Co2NbGe in Fm-3m, external pressure of 8 GPa by r²SCAN → density of states within about 0.2 eV of the Fermi level 0.400 states/eV per atom, mean Fermi velocity 3.911 10⁵ m/s, spin polarisation near the Fermi level 54.51 %, largest spin moment on one atom 1.374 μB
Ni2La2I in P-6m2, -2.25% biaxial strain parallel to (11-20) by PBE → density of states within about 0.2 eV of the Fermi level 0.917 states/eV per atom, energy relative to the unstrained cell 5.779 meV/atom, mean in-plane stress, positive in tension -1.505 GPa
NiCo2Ti in P4/mmm, -0.8% biaxial strain parallel to (100) by PBEsol → density of states within about 0.2 eV of the Fermi level 0.971 states/eV per atom, mean Fermi velocity 2.354 10⁵ m/s, spin polarisation near the Fermi level -47.39 %, largest spin moment on one atom 0.876 μB, energy relative to the unstrained cell 1.479 meV/atom, mean in-plane stress, positive in tension -2.221 GPa
WTaSe4 in P-6m2 by LDA → density of states within about 0.2 eV of the Fermi level 0.440 states/eV per atom
SbTaS4 in Cm by vdW-DF-cx → density of states within about 0.2 eV of the Fermi level 0.228 states/eV per atom
MoSiC2 in P3m1 by TPSS → density of states within about 0.2 eV of the Fermi level 0.427 states/eV per atom
NiPtFeMn in P4mm by PBE (remark: not the ground state) → density of states within about 0.2 eV of the Fermi level 1.228 states/eV per atom, mean Fermi velocity 2.266 10⁵ m/s, spin polarisation near the Fermi level -73.86 %, largest spin moment on one atom 3.582 μB
Co5AgCu2 in Pm by PBE → density of states within about 0.2 eV of the Fermi level 1.020 states/eV per atom, spin polarisation near the Fermi level -71.60 %, largest spin moment on one atom 1.715 μB
AlIn2NAs2 in Imm2, [001], [010] shear strain component = +1.2% by SCAN → density of states within about 0.2 eV of the Fermi level 0.052 states/eV per atom
CrNbSi in P-62m, in the NbReSi lattice by PBE → density of states within about 0.2 eV of the Fermi level 0.574 states/eV per atom
HfC in Fm-3m, in the TaC lattice by PBE → density of states within about 0.2 eV of the Fermi level 0.137 states/eV per atom, shear modulus (Hill average) 235.8 GPa, Young's modulus (Hill average) 582.4 GPa, elastic constant C11 793.6 GPa, elastic constant C12 152.5 GPa, elastic constant C44 191.7 GPa [measured: unstrained HfC (B1 NaCl, Fm-3m): shear modulus = 195 GPa (298 K), C12 = 114 GPa (298 K); unstrained HfC (Fm-3m): Young's modulus = 410 GPa (reference value at or below room temperature), C11 = 500 GPa, C44 = 180 GPa]
TaZrSiGe in Pmm2 by PBE → density of states within about 0.2 eV of the Fermi level 0.448 states/eV per atom
NbGeSb in P4/nmm by PBE → density of states within about 0.2 eV of the Fermi level 0.256 states/eV per atom
PdCo in C2/m by PBEsol → density of states within about 0.2 eV of the Fermi level 1.196 states/eV per atom, mean Fermi velocity 2.602 10⁵ m/s, spin polarisation near the Fermi level -77.51 %, largest spin moment on one atom 1.966 μB [measured: PdCo (phase not stated): ordered moment = 2 μB (for Co, neutron diffraction)]
Sn in Fm-3m by PBE+D2 → density of states within about 0.2 eV of the Fermi level 0.560 states/eV per atom, mean Fermi velocity 14.03 10⁵ m/s, energy relative to the β-tin structure 33.45 meV/atom
IrMo in R-3m, biaxially strained by +4.5% in the (0001) plane, cell otherwise fixed by r²SCAN → density of states within about 0.2 eV of the Fermi level 0.841 states/eV per atom, mean Fermi velocity 6.004 10⁵ m/s, energy relative to the unstrained cell 127.5 meV/atom, mean in-plane stress, positive in tension 27.32 GPa
Sn2Fe3Mo3 in Amm2, +1.2% uniaxial deformation along [001] by PBE → density of states within about 0.2 eV of the Fermi level 0.599 states/eV per atom, spin polarisation near the Fermi level 5.54 %, largest spin moment on one atom 2.470 μB
NiCoGeSi in P21, uniaxially strained by +2.4% along [100], zero transverse strain by PBE → density of states within about 0.2 eV of the Fermi level 0.493 states/eV per atom, energy relative to the unstrained cell 4.852 meV/atom, uniaxial stress, positive in tension 5.189 GPa
Cu3AsSe4 in I-42m by revTPSS → density of states within about 0.2 eV of the Fermi level 0.279 states/eV per atom
PdPtFe2 in Pmmm by PBE → density of states within about 0.2 eV of the Fermi level 0.678 states/eV per atom, spin polarisation near the Fermi level -50.22 %, largest spin moment on one atom 2.947 μB
Ti2SSe2Te in P3m1, +3% biaxial strain in the (0001) plane by optB88-vdW (remark: doubtful) → density of states within about 0.2 eV of the Fermi level 0.506 states/eV per atom
TaS2, sheet, strained +0.75% along both in-plane axes by PBE → density of states within about 0.2 eV of the Fermi level 0.744 states/eV per atom, energy relative to the unstrained cell 1.886 meV/atom, mean in-plane stress, positive in tension 1.176 N/m
rocksalt ZrN by PBEsol → density of states within about 0.2 eV of the Fermi level 0.324 states/eV per atom
ReWO6 in P4/mmm, -1.2% biaxial strain parallel to (001) by PBE → density of states within about 0.2 eV of the Fermi level 0.166 states/eV per atom, energy relative to the unstrained cell 8.622 meV/atom, mean in-plane stress, positive in tension -8.408 GPa
SnAlLi5Ag in R3m by PBE+D3(BJ) → density of states within about 0.2 eV of the Fermi level 0.312 states/eV per atom
InPb2N in Cmcm by r²SCAN → density of states within about 0.2 eV of the Fermi level 0.381 states/eV per atom
NbO2 in I41/amd by r²SCAN → density of states within about 0.2 eV of the Fermi level 0.222 states/eV per atom
Cu4Nb2TiTa in P4mm, external pressure of 16 GPa by PBEsol → density of states within about 0.2 eV of the Fermi level 0.812 states/eV per atom
CsCl-type SiRu, external pressure of 3 GPa by optB88-vdW → density of states within about 0.2 eV of the Fermi level 0.147 states/eV per atom
PbSi3 in C2/m by BLYP (remark: doubtful) → density of states within about 0.2 eV of the Fermi level 0.039 states/eV per atom
MgMo in Pm-3m by PBEsol → density of states within about 0.2 eV of the Fermi level 1.513 states/eV per atom, mean Fermi velocity 3.789 10⁵ m/s
K2AuAlI6 in P4/mmm, at 2 GPa by WC → density of states within about 0.2 eV of the Fermi level 0.093 states/eV per atom